DFT results

[PET-MAD-S 1.6 (machine-learned potential)] ordered Ba0.5Sr0.5SnN2 (I-4, tetragonal), ε_[110] = +1%, uniaxial: cell volume per atom = 18 Å³/atom
[PET-OMAD-S (machine-learned potential)] GeO2 (Ibam): cell volume per atom = 15 Å³/atom; vs measured: GeO2 (P42/mnm): volume = 9.21 Å³/atom (diffraction)
[vdW-DF-cx] CsMg4PAs2 (P4/mmm), at 4.5 GPa: cell volume per atom = 23 Å³/atom
[GGA-PBEsol] LaAlF6 (Fm-3m): cell volume per atom = 18 Å³/atom
[r²SCAN] Zr4InC2Se (P-6m2): cell volume per atom = 17 Å³/atom
[GGA-PBEsol] MgScCu2 (P4/mmm, tetragonal): cell volume per atom = 16 Å³/atom
[GGA-PBEsol] LaNiCuSi2 (I-4m2, tetragonal): cell volume per atom = 16 Å³/atom
[r2SCAN+D3(BJ)] α-O (C2/m, monoclinic), P = 1.5 GPa: cell volume per atom = 14 Å³/atom
[HSE] Na4IrO4 (C2/m, monoclinic): cell volume per atom = 14 Å³/atom
[GGA-PBEsol] Sn2O3 (P21/c): cell volume per atom = 14 Å³/atom
[GGA-PBEsol] Nb5Mo3 (P4/mmm), -1% biaxial strain in the (100) plane: cell volume per atom = 16 Å³/atom
[GGA-PBEsol] Ru2CoNi2 (C2/m, monoclinic): cell volume per atom = 12 Å³/atom
[PET-OMAD-S (machine-learned potential)] ordered ZnYCuAs1.5P0.5 (Cm, monoclinic), -1% equibiaxial strain in (001): cell volume per atom = 18 Å³/atom
[SevenNet-l3i5 (machine-learned potential)] YRhC2 (C2, monoclinic): cell volume per atom = 14 Å³/atom
[rVV10] Bi3S3O2 (I4/mmm): cell volume per atom = 22 Å³/atom; vs measured: volume = 20.31 Å³/atom (diffraction)
[MS1] Ti2RuZn (P4/mmm), -1% uniaxial strain along [001]: cell volume per atom = 15 Å³/atom
[LDA] BaIr2Sb2 (I4/mmm): cell volume per atom = 24 Å³/atom
[PET-OMat-S (machine-learned potential)] Ir7Rh (Fm-3m, cubic): cell volume per atom = 14 Å³/atom
[r2SCAN0] In2B3N5 (I-4m2, tetragonal): cell volume per atom = 9 Å³/atom
[r²SCAN] BeMg3TeS3 (R3m, rhombohedral): cell volume per atom = 23 Å³/atom
[MACE-MPA-0 (machine-learned potential)] AuMnO2 (C2/m, monoclinic) (remark: not the ground state): cell volume per atom = 13 Å³/atom
[GGA-PBEsol] CaPt3B (P4mm): cell volume per atom = 15 Å³/atom
[GGA-PBEsol] TiTaGaC (P-3m1), +3% biaxial strain in the (0001) plane: cell volume per atom = 14 Å³/atom
[Stillinger-Weber (force field)] CdHg2S3 (Cc): cell volume per atom = 25 Å³/atom
[MACE-MPA-0 (machine-learned potential)] YScIn2N4 (C2/m, monoclinic), +1.2% equibiaxial strain in (001): cell volume per atom = 13 Å³/atom
[rev-vdW-DF2] ordered LiMg0.5Hg0.5F3 (R3, rhombohedral): cell volume per atom = 12 Å³/atom
[r²SCAN] BaCuAlSi2 (I-4m2, tetragonal), ε_[001] = +0.8%, uniaxial: cell volume per atom = 20 Å³/atom
[rMS-RPBEl] InAl2N3 (P-3m1, trigonal), ε_[1-100] = +2%, uniaxial: cell volume per atom = 10 Å³/atom
[GGA-PBEsol] AgSF6 (Fm-3m): cell volume per atom = 17 Å³/atom
[HSE] FePt2Ni (P4/mmm, tetragonal), ε_[001] = -2.25%, uniaxial: cell volume per atom = 14 Å³/atom
[GGA-PBEsol] Ga4NP2Sb (P-4m2, tetragonal): cell volume per atom = 19 Å³/atom
[vdW-DF-cx] MgSnSe2 (P-3m1, trigonal): cell volume per atom = 25 Å³/atom